Computed values

Q: What does DFT-HSE06 give for cubic LiRuGa₂ [Fm3̄m]?
A: The density of electronic states g(E) within roughly 0.2 eV on either side of the Fermi level is 0.336 states/eV per atom and the mean Fermi velocity ⟨vF⟩ is 8.718 10⁵ m/s.

Task: estimate the DFT-HSE06 result for tetragonal K₃Zn₂F₇ [I4/mmm].
Answer: theoretical bandgap 6.63 eV

Q: What does DFT-r2SCAN give for tetragonal BaBe₂As₂ [I4/mmm]?
A: The formation energy is -0.78 eV atom⁻¹.

Q: What does PET-OMAD-S (machine-learned potential) give for tetragonal CsCa₄As₃ [P4/mmm]?
A: The elastic constant C11 is 55.00 GPa, the elastic constant C12 is 12.84 GPa, the elastic constant C13 is 10.34 GPa, the elastic constant C33 is 35.48 GPa and the elastic constant C44 is 0.11 GPa.

Task: estimate the vdW-DF-cx result for tetragonal Sc₈Zr₂LiZn [I4/mmm] (remark: doubtful: it includes the strain energy of another functional's geometry).
Answer: formation energy -0.01 eV atom⁻¹

Task: estimate the DFT-r2SCAN result for rhombohedral Zn₂SnGeO₆ [R3].
Answer: CBM effective mass 0.24 m_e

Task: estimate the PBEsol+DMFT result for trigonal TaV₂SiC₄ [P3m1] (under 4.5 GPa).
Answer: long-time d-shell moment in the paramagnet (maximum over sites) 0.128 μB, largest instantaneous d-shell moment m_inst 1.677 μB and ratio of the quasiparticle effective mass to the band mass 1.107

Task: estimate the DFT-r2SCAN result for tetragonal Li₂La₄Pd₃Pt₃ [I4/mmm].
Answer: formation energy -0.82 eV atom⁻¹

Q: What does DFT-PBEsol give for SrCu2O2 [I41/amd]?
A: The Hill shear modulus is 28.90 GPa, the Hill-averaged Young's modulus is 77.74 GPa, the elastic constant C11 is 111.5 GPa, the elastic constant C12 is 39.17 GPa, the elastic constant C13 is 76.15 GPa and the elastic constant C33 is 219.7 GPa.

Q: What does DFT-r2SCAN give for Ca2Al7GaO14 [P1]?
A: The formation energy is -3.19 eV atom⁻¹.

Task: estimate the DFT-PBEsol result for tetragonal NaHgSbTe₄ [I4̄].
Answer: theoretical bandgap 0.46 eV

Q: What does DFT-HSE06 give for monoclinic SrPbCdO₂Br₂ [Cm]?
A: The density ρ is 6.045 g cm⁻³, the ⟨dNN⟩ is 2.431 Å, the lattice constant a is 12.36 Å, the lattice parameter b is 3.988 Å, the unit-cell parameter c is 7.858 Å and the lattice angle β of the conventional cell is 121.8 degrees.

Q: What does DFT-r2SCAN give for rhombohedral Nb₂WAl₃ [R3̄m]?
A: The formation energy is -0.24 eV atom⁻¹.

Q: What does DFT (LDA) give for hexagonal LiSrAs [P6₃/mmc]?
A: The formation energy is -1.16 eV atom⁻¹.

Task: estimate the vdW-DF3-opt1 result for La2ZnO2 [I4/mmm].
Answer: density of electronic states g(E) within roughly 0.2 eV on either side of the Fermi level 0.543 states/eV per atom

Task: estimate the rVV10 result for Tl2Ga2S3Te [P3m1] (at 1.5 GPa).
Answer: minimum optical phonon frequency ω_min at the Γ point (imaginary modes negative) 19.76 cm-1

Q: What does DFT-r2SCAN give for orthorhombic MgBeC₄ [Cmmm]?
A: The formation energy is 0.47 eV atom⁻¹.

Q: What does DFT-PBEsol give for tetragonal TaSi₂C₃ [I4̄m2]?
A: The product of resistivity and electron mean free path in the ab plane is 13.14 10⁻¹⁶ Ω m², the (ρλ)_c is 32.26 10⁻¹⁶ Ω m², the Poisson's ratio from the Hill-averaged bulk and shear moduli is 0.330, the longitudinal wave speed cL in a polycrystal is 6.994 km/s, the polycrystalline transverse sound velocity is 3.521 km/s and the Debye temperature from elastic constants is 519.7 K.

Task: estimate the BEEF-vdW result for trigonal LiIrTe₂ [P3̄m1] (applied [112̄0]–[11̄00] shear of +2.25%).
Answer: elastic strain energy 1.680 meV per atom and shearing stress 1.073 GPa

Task: estimate the DFT-PBEsol result for orthorhombic In₃Al₂P₃As₂ [Imm2] (+2% (001) biaxial strain, out-of-plane dimension fixed).
Answer: minimum optical phonon frequency ω_min at the Γ point (imaginary modes negative) 47.46 cm-1

Q: What does v2-sregTM give for tetragonal Fe₄Al₃ [I4/mmm] (+1.5% [001] uniaxial strain)?
A: The total magnetic moment per atom is 1.25 μ_B/atom.

Task: estimate the DFT-HSE06 result for orthorhombic MgNb₂O₅ [Cmcm].
Answer: volume 14.1 A^3/atom

Task: estimate the DFT-HSE06 result for SnVSe2Te2 [P3m1].
Answer: total magnetic moment per atom 0.18 μ_B/atom

Q: What does r²SCAN+SOC give for HfGe2 [P6222]?
A: The theoretical bandgap is 0.00 eV.
When HfGe2 (Cmcm) is measured, the band gap is 0 eV (a metal, no gap).

Task: estimate the DFT-r2SCAN result for LiCaBN2 [I-4m2].
Answer: CBM effective mass 0.54 m_e

Q: What does v2-sregTM give for orthorhombic V₂Zn₅Fe [C222] (cell parameters taken from V₂AlZn₅)?
A: The density of electronic states g(E) within roughly 0.2 eV on either side of the Fermi level is 0.848 states/eV per atom, the spin polarisation near the Fermi level is -4.57 % and the maximum local spin moment is 2.556 μB.

Q: What does MS1 give for rhombohedral RbRhTe₂ [R3m]?
A: The formation energy is -0.71 eV atom⁻¹.

Task: estimate the DFT-r2SCAN result for ω-Ti.
Answer: density of electronic states g(E) within roughly 0.4 eV on either side of the Fermi level 1.023 states/eV per atom

Q: What does DFT-HSE06 give for tetragonal Zr₃AgZn₂ [P4/mmm] (+0.8% (001) biaxial strain)?
A: The theoretical bandgap is 0.00 eV.

Task: estimate the DFT-r2SCAN result for rhombohedral Cd₂Zn₅Te₇ [R3m].
Answer: volume 30.4 A^3/atom

Task: estimate the DFT-PBEsol result for tetragonal Nb₂NiAl₈ [P4/mmm].
Answer: volume 15.4 A^3/atom

Task: estimate the DFT-HSE06 result for tetragonal ordered SnS₀.₈Se₀.₂ [I4/mmm] (remark: doubtful: the gap is so narrow that the bands may be crossed or inverted).
Answer: theoretical smallest direct gap 0.048 eV
When SnS0.8Se0.2 (alloy, orthorhombic, Pnma) is measured, the smallest direct gap is 1.2 eV (film, UV-Vis transmission).